## Sc12Ni5In in Immm, No. 71
r2SCAN results
net spin moment: 0.00 μB per atom

## Mg4ZnSe5 in P21, No. 4
r2SCAN+rVV10 results
net spin moment: 0.00 μB per atom

## Ni3PtAl4(104) surface in P4/mmm, No. 123, without spin polarization
r2SCAN results
specific surface energy: 1.55 J m⁻²

## ZnBeSe2 in I-42d, No. 122
r2SCAN results
LTC in the direction of easiest heat flow at 300 K from the phonon Boltzmann equation at the r2SCAN level: 18.07 W/mK

## V3Fe in Pm-3n
r2SCAN results
width of the spectral range with hyperbolic behavior: 0.00 eV
C*: 4
lightness index L*: 85
a* (redness/greenness): 0.00
b* value: 4
smallest principal plasma frequency ħω_p: 2.62 eV

## HfW in Pm-3m, No. 221
r2SCAN results
G: 53 GPa
elastic modulus: 146 GPa

## MgMo3S4 in P-1, No. 2, pH: 7
a Pourbaix diagram (r2SCAN+rVV10, with tabulated energies of ions and oxides) results
thermodynamic driving force for aqueous decomposition at pH 7 and a potential of 1.23 V: 5.83 eV/atom
proportion of atoms other than O and H forming aqueous or gaseous species at 1.23 V and pH 7: 100 %
volume ratio of oxygen-containing solid products to the parent phase at pH 7 and 1.23 V: 0.0

## MgHfF6 in R-3, No. 148
r2SCAN results
bulk modulus: 12 GPa

## CdIn4As4Se in Cm, No. 8
r2SCAN+rVV10 results
volume: 28.2 Å3/atom

## Sr3Fe2O5 in Immm, No. 71
r2SCAN+U results
G: 61 GPa
elastic modulus: 154 GPa

## Th2Al2C3 in Pnnm, (210) surface
PBEsol results
specific surface energy: 1.55 J m⁻²

## Cd4ZnSe5 in I-4, No. 82, temperature: 300
derived from AMSET without the carriers' screening of phonons (r2SCAN's bands fitted to HSE06's, with spin-orbit coupling), and from the phonons' Boltzmann equation (r2SCAN) results
n-type zT_max at 900 K with κ_lat extrapolated from 300 K: 0.249

## Al2SiTe in I-42d, No. 122
MPB, on r2SCAN with the gap of HSE06 results
remark: the shortest wavelength that was tried
minimum wavelength for anomalous GVD in a waveguide: 865 nm

## Mg2Sn2AsP3 in C2, No. 5
r2SCAN+rVV10 results
E_form: -0.40 eV/atom

## In3S(01-18) surface in R-3m, No. 166
r2SCAN+rVV10 results
specific surface energy: 0.48 J m⁻²

## CaNi5 in P6/mmm
r2SCAN+rVV10 results
G: 74 GPa
elastic modulus: 190 GPa

## Co5Ni3Al18 in Cm, No. 8, compare: mixture
PBEsol results
GGA-PBEsol atomic volume: 13.58 Å3/atom
formation energy calculated with the PBEsol functional: -0.489 eV/atom

## NaCu4S4 in P-3m1, No. 164
r2SCAN results
G: 24 GPa
elastic modulus: 63 GPa

## calcium selenite in Pnma, No. 62
r2SCAN results
ρ: 3.85 g/cc
energy above the convex hull of competing phases: 22 meV per atom
crystal binding energy relative to isolated atoms: 4.64 eV/atom

## mercury sulfide in P63mc, No. 186
Boltzmann equation in the hybrid HSE06 results
remark: k-mesh untested
lattice thermal conductivity anisotropy ratio κ_max/κ_min at 300 K (BTE, HSE06): 1.22
HSE06 lattice thermal conductivity along the least conductive direction at 300 K: 1.66 W/mK
average lattice thermal conductivity at 300 K from the Boltzmann transport equation (HSE06): 1.78 W/mK

## Hf2GeSi3 in C2221, No. 20
r2SCAN results
volume: 16.4 Å3/atom

## MgHg2CdTe4 in I-42m, No. 121
Boltzmann equation in r2SCAN results
relative coherence contribution to the lattice thermal conductivity at 300 K (BTE, r2SCAN): 10.11 %
κ_ph anisotropy ratio (max/min, 300 K, r2SCAN-BTE): 1.43
300 K lattice thermal conductivity (LTC) in the lowest-κ direction from r2SCAN Boltzmann transport calculations: 0.63 W/mK
mean phonon Γ/ω at 300 K (r2SCAN BTE): 5.27 %
average κ_L (r2SCAN, 300 K): 0.809 W/mK

## CaBr2·2H2O in Pbcn, No. 60
HSE06 results
calculated minimum direct energy gap: 5.94 eV
calculated band gap with SOC: 5.87 eV

## MgZrNi4 in F-43m, No. 216
r2SCAN results
bulk modulus: 167 GPa

## Ba3ZnO4 in Cmc21, No. 36
G0W0 from r2SCAN (with r2SCAN's spin-orbit coupling added) results
calculated direct QP gap (G₀W₀+SOC): 4.56 eV
calculated energy difference between the lowest direct and fundamental quasiparticle gaps (G₀W₀ including spin–orbit coupling): 0.00 eV

## Sc2BiSe in R-3m
vdW-DF-cx results
E_form: -1.20 eV/atom

## La4Sb2Te in I4/mmm, No. 139
r2SCAN+rVV10, for the best-conducting or the mean polarisation results
remark: above a zero of ε1 at 1.37 eV that is too damped to count
first plasmon energy E_p (best-conducting or mean polarisation): 11.76 eV

## manganese thiochromite(201) surface in C2/m, No. 12
r2SCAN results
specific surface energy: 0.68 J m⁻²

## ZrSi2O6 in C2/c, No. 15, wavelength: 248, thickness: 2000, diameter: 50, bias: 3, gap: HSE06, bands: semilocal, hole mobility: 70
HSE06, with r2SCAN's spin-orbit correction results
remark: with an input set by hand
calculated photodiode E_g: 6.79 eV

## KTaOBr4 in C2, No. 5
an independent-particle absorption spectrum (r2SCAN, shifted to HSE06's gap) results
calculated optical absorption edge minus bandgap: 0.17 eV
Δn at 589 nm: 0.185
refractive index at 589 nm: 2.10

## MnFe2Ge2 in Pmma
r2SCAN results
bulk modulus: 111 GPa

## MgHgGe2P4 in I-4, No. 82
HSE06 results
calculated minimum direct energy gap: 1.83 eV